First-principles data

ilmenite-type CuO₃V in R3̄, #148 by r²SCAN+rVV10, quasi-harmonic to first order -> mean linear thermal expansion coefficient at 300 K from r2SCAN 12.5 10⁻⁶/K, mean linear CTE (300–1000 K, r2SCAN) 13.9 10⁻⁶/K, mode-averaged Grüneisen parameter at 300 K calculated with the r²SCAN functional 1.91, r2SCAN thermal pressure coefficient at 300 K 6.20 MPa/K
CaCu₂Sn₂ in C2/m, #12 by r²SCAN+rVV10, from the Fermi surface -> average plasma frequency ωp 5.22 eV
Ca2Ga2GeO7 in P21 by r²SCAN -> high-frequency dielectric constant ε∞ (r2SCAN) 3.15
CoSi₂Y₂ (201̄) surface in C2/m, #12 by r²SCAN -> surface formation energy 1.02 J/m^2
calcium-ferrite-type CaGa2O4 in Pnma by first-order quasi-harmonic phonons in HSE06 (with r²SCAN's k-mesh correction) -> HSE06 volume at 300 K including vibrational effects 10.40 Å³/atom, fraction of the positive expansion contribution compensated by NTE modes (mode Grüneisen parameter γi < 0) at 300 K, calculated with HSE06 0.00 %; vs experiment: CaGa2O4 (P21/c): volume = 13.29 Å³/atom (diffraction)
AlNOZn in Pmc2₁, #26 by HSE06, on the structure from r²SCAN+rVV10, of the electrons alone, at long wavelengths -> birefringence Δn calculated with HSE06 0.063, refractive index from the HSE06 hybrid functional 1.990
Cd₂Cs₂S₃ in C2/m, #12 by strained cells' levels (r²SCAN, without spin-orbit coupling) -> hole deformation potential 1.6 eV
Bi₃O₇Ta in P1̄, #2 by r²SCAN+rVV10 -> formation enthalpy -1.93 eV/atom